Simulation summary

DD-PBE0 run on orthorhombic Cu2S2Se2SiZn (Fmm2, No. 42) finished: theoretical minimum direct band gap = 1.778 eV
HSE06 run on cubic AlCl6Cs2Na (Fm-3m, No. 225) finished: theoretical minimum direct band gap = 5.535 eV
HSE06 run on MgCaO2 (Pmmn) finished: theoretical minimum direct band gap = 5.911 eV
LDA run on monoclinic AgBa2Br5 (C2/c, No. 15) finished: theoretical minimum direct band gap = 2.228 eV
HSE06 run on tetragonal InPS4 (I-4, No. 82), +1.5% strain along [001], no Poisson relaxation finished: theoretical minimum direct band gap = 3.647 eV [experiment: unstrained InPS4 (I-4): band gap 3.44 eV]
PBE0-1/3 run on trigonal Cu3KO2 (P-3m1, No. 164) finished: theoretical minimum direct band gap = 4.208 eV
mBJ run on orthorhombic Ca4OS3 (Pmn21, No. 31), [100], [010] shear strain component = +3.6% finished: theoretical minimum direct band gap = 4.349 eV
r2SCANh run on monoclinic Ac4N2S3 (C2/m, No. 12) finished: theoretical minimum direct band gap = 2.225 eV
DSH run on monoclinic HfO8TiZr2 (Pm, No. 6), +2% equibiaxial strain in (001) finished: theoretical minimum direct band gap = 7.380 eV
evGW@r2SCAN run on tetragonal Cs2MgPbTe4 (I-42m, No. 121) finished: theoretical minimum direct band gap = 1.914 eV
PBEsol run on rhombohedral AuS2Sc (R3m, No. 160) finished: theoretical minimum direct band gap = 1.254 eV
HSE06 run on YSc5WO12 (P1), +2% biaxial strain in the (001) plane finished: theoretical minimum direct band gap = 4.748 eV
HSE06 run on monoclinic GeHgLi2S2Te2 (C2, No. 5) finished: theoretical minimum direct band gap = 1.830 eV
HSE06 run on InAlSb2 (R3m), -0.8% uniaxial strain along [11-20] finished: theoretical minimum direct band gap = 1.029 eV, strain energy = 0.477 meV per atom, σ_uniaxial (tensile > 0) = -0.598 GPa
r2SCAN+D3(BJ)-ATM run on monoclinic MgSSe2Zn2 (Cm, No. 8), at the lattice parameters of CdZn2SSe2 finished: theoretical minimum direct band gap = 2.345 eV
DD-r2SCANH run on tetragonal CuGaSe4Si (I-4, No. 82) finished: theoretical minimum direct band gap = 2.779 eV
vdW-DF-cx run on orthorhombic SSc2Se2 (Immm, No. 71), +3% (001) biaxial strain, out-of-plane dimension fixed finished: theoretical minimum direct band gap = 1.196 eV
HSE06 run on tetragonal BeCdO2 (I-42d, No. 122), under uniaxial strain of -2% in the [100] direction finished: theoretical minimum direct band gap = 3.021 eV
vdW-DF3-opt2 run on tetragonal B2NP (P-4m2, No. 115), P = 4 GPa finished: theoretical minimum direct band gap = 0.482 eV
HSE06 run on NaCdP (F-43m), on the lattice of NaCdAs finished: theoretical minimum direct band gap = 0.563 eV
HSE06 run on cubic F6PbTi (Fm-3m, No. 225), under uniaxial strain of -3% in the [001] direction finished: theoretical minimum direct band gap = 5.230 eV
PBEsol run on α-dilithium oxide, [001], [110] shear strain component = +6.75% finished: theoretical minimum direct band gap = 5.192 eV
TPSS run on cubic strontium difluoride (Fm-3m, No. 225), [001], [110] shear strain component = +3% finished: theoretical minimum direct band gap = 7.632 eV
LDA (VWN) run on monoclinic Ga2In2SSe3 (Pm, No. 6), -3% equibiaxial strain in (001) finished: theoretical minimum direct band gap = 1.099 eV
HSE06 run on rhombohedral BaSiO3 (barium metasilicate) (R-3m, No. 166), under uniaxial strain of -4.5% in the [1-100] direction finished: theoretical minimum direct band gap = 5.807 eV
HSE06 run on orthorhombic ordered Sn0.25Ge0.375Si0.375 (Cmm2, No. 35) (remark: doubtful) finished: theoretical minimum direct band gap = 0.667 eV
HISS run on orthorhombic ordered Zn0.25Hg0.75S (Amm2, No. 38), at the lattice parameters of ZnHg3Se4 finished: theoretical minimum direct band gap = 1.184 eV
r2SCAN0 run on rhombohedral Cd3HgSeTe3 (R3m, No. 160) finished: theoretical minimum direct band gap = 1.734 eV
GW (G0W0@r2SCAN) run on orthorhombic CdPb2S3 (Immm, No. 71), +1.6% equibiaxial strain in (001) finished: theoretical minimum direct band gap = 1.879 eV
Hartree-Fock run on AlB2PAs2 (Imm2), +2% uniaxial strain along [010] finished: theoretical minimum direct band gap = 7.777 eV
HISS+SOC run on monoclinic C3GeSi5Sn3 (Cm, No. 8), +1.5% equibiaxial strain in (001) finished: theoretical minimum direct band gap = 0.593 eV, strain energy = 6.939 meV per atom, average in-plane stress (tensile positive) = 4.045 GPa
PBEsol run on rhombohedral F6ScTl (R-3, No. 148), +3.6% strain along [0001], no Poisson relaxation finished: theoretical minimum direct band gap = 4.068 eV